BLYP run on ScAlN₂ in R3m, rhombohedral, +1.6% uniaxial strain along [1-100] finished: hole eff. mass (directional harmonic avg.) = 2.162 m_0
GGA-PBEsol run on AlN, -2% biaxial strain in the (0001) plane finished: hole eff. mass (directional harmonic avg.) = 0.867 m_0, Hill-averaged shear modulus GH = 122.0 GPa, modulus of elasticity (Hill average) = 310.3 GPa, elastic tensor component C11 = 418.5 GPa, elastic tensor component C12 = 167.3 GPa; vs measured: unstrained AlN (P63mc): shear modulus = 137 GPa (ceramic, 298 K, hot-pressed), Young's modulus = 345 GPa (bulk value); unstrained AlN (hexagonal, P63mc): C11 = 390 GPa (single crystal, extracted by fitting measured SAW data, surface acoustic wave velocities); unstrained AlN (wurtzite, P63mc): C12 = 148.4 GPa
GGA-PBEsol run on GeSi₇ in P4̄m2, tetragonal finished: hole eff. mass (directional harmonic avg.) = 0.205 m_0
GGA-PBE run on CdH₂O₂ in P3̄m1, trigonal (remark: doubtful) finished: hole eff. mass (directional harmonic avg.) = 1.139 m_0
PBEsol+D3(BJ) run on InAlPAs in Pmm2, orthorhombic, -1% biaxial strain in the (001) plane finished: hole eff. mass (directional harmonic avg.) = 0.176 m_0
WC run on zinc blende ZnS, +1.5% biaxial strain in the (001) plane finished: hole eff. mass (directional harmonic avg.) = 0.373 m_0; vs measured: unstrained ZnS (zincblende, F-43m): hole mass = 0.59 m_e (300 K)
RPBE run on SnSiO₄ in I4̄, tetragonal, on the lattice of GeSiO4 (remark: doubtful) finished: hole eff. mass (directional harmonic avg.) = 3.210 m_0
LDA run on Zn₂SeTe in P4̄m2, tetragonal finished: hole eff. mass (directional harmonic avg.) = 0.189 m_0
GGA-PBEsol run on B3 MgTe finished: hole eff. mass (directional harmonic avg.) = 0.403 m_0, Hill-averaged shear modulus GH = 11.67 GPa, modulus of elasticity (Hill average) = 31.64 GPa, elastic tensor component C11 = 45.78 GPa, elastic tensor component C12 = 31.89 GPa, elastic tensor component C44 = 16.52 GPa
PBEsol+D3 run on cubic Li₃Sb, +0.8% uniaxial strain along [110] finished: hole eff. mass (directional harmonic avg.) = 0.272 m_0, energy difference ΔE with respect to the unstrained lattice = 0.223 meV atom⁻¹, applied uniaxial stress (σ > 0 for tension) = 0.560 GPa
MS2 run on MgHgS₂ in P4̄m2, tetragonal finished: hole eff. mass (directional harmonic avg.) = 0.426 m_0
GGA-PBEsol run on tetragonal GeS₂ in I4̄2d, tetragonal finished: hole eff. mass (directional harmonic avg.) = 0.566 m_0, Hill-averaged shear modulus GH = 14.21 GPa, modulus of elasticity (Hill average) = 34.96 GPa, elastic tensor component C11 = 41.49 GPa, elastic tensor component C12 = -1.39 GPa; vs measured: GeS2 (amorphous): shear modulus = 6.06 GPa (glass, listed for glass transition range), Young's modulus = 20 GPa
GGA-PBEsol run on MgZnSe₂ in P3m1, trigonal finished: hole eff. mass (directional harmonic avg.) = 0.334 m_0, Hill-averaged shear modulus GH = 18.99 GPa, modulus of elasticity (Hill average) = 51.11 GPa, elastic tensor component C11 = 82.37 GPa, elastic tensor component C12 = 43.80 GPa
PBE+D3 run on GaAl₂P₂As in I4̄m2, tetragonal finished: hole eff. mass (directional harmonic avg.) = 0.259 m_0
GGA-PBEsol run on InAl₂N₃ in I4̄m2, tetragonal, -4.5% biaxial strain in the (001) plane, other dimensions held (remark: doubtful) finished: hole eff. mass (directional harmonic avg.) = 0.563 m_0
PBE+D3 run on Cs3Bi in Fm-3m (remark: doubtful: the gap is so narrow that the bands may be inverted) finished: hole eff. mass (directional harmonic avg.) = 0.668 m_0
LDA run on KO₃Br in R3m, rhombohedral, +3.6% biaxial strain in the (0001) plane finished: hole eff. mass (directional harmonic avg.) = 1.940 m_0, energy difference ΔE with respect to the unstrained lattice = 6.813 meV atom⁻¹, mean in-plane stress σ∥ (positive = tensile) = 1.869 GPa
GGA-PBEsol run on wurtzite CdSe in P6₃mc, hexagonal, at 2 GPa finished: hole eff. mass (directional harmonic avg.) = 0.174 m_0, Hill-averaged shear modulus GH = 13.19 GPa, modulus of elasticity (Hill average) = 36.91 GPa, elastic tensor component C11 = 79.43 GPa, elastic tensor component C12 = 55.21 GPa; vs measured: CdSe (P63mc) at ambient pressure: hole mass = 0.6 m_e, shear modulus = 15 GPa (polycrystal, 298 K), Young's modulus = 42 GPa, C11 = 74.1 GPa; CdSe (hexagonal, point group 6mm, P63mc) at ambient pressure: C12 = 45.2 GPa (single crystal)
revPBE run on cubic BAs in F-43m, at 10 GPa finished: hole eff. mass (directional harmonic avg.) = 0.238 m_0
GGA-PBEsol run on PbTiO₃ in P4mm, tetragonal finished: hole eff. mass (directional harmonic avg.) = 0.468 m_0, Hill-averaged shear modulus GH = 47.76 GPa, modulus of elasticity (Hill average) = 120.7 GPa, elastic tensor component C11 = 255.1 GPa, elastic tensor component C12 = 109.1 GPa; vs measured: Young's modulus = 81 GPa (298 K), C11 = 235 GPa (single crystal, Brillouin scattering), C12 = 97 GPa (perovskite, 300 K, Brillouin scattering)
LDA run on NaSbF₆ in Fm3̄m, cubic, at 6 GPa (remark: doubtful) finished: hole eff. mass (directional harmonic avg.) = 3.305 m_0
r²SCAN run on stishovite (SiO₂) finished: hole eff. mass (directional harmonic avg.) = 1.237 m_0
GGA-PBEsol run on B2AsSb in R3m, +0.75% uniaxial strain along [0001] finished: hole eff. mass (directional harmonic avg.) = 0.224 m_0, Hill-averaged shear modulus GH = 100.6 GPa, modulus of elasticity (Hill average) = 234.0 GPa, elastic tensor component C11 = 259.7 GPa, elastic tensor component C12 = 49.28 GPa
mBJ run on Zr₂N₂S in P3̄m1, trigonal, +2% biaxial strain in the (0001) plane, other dimensions held finished: hole eff. mass (directional harmonic avg.) = 0.529 m_0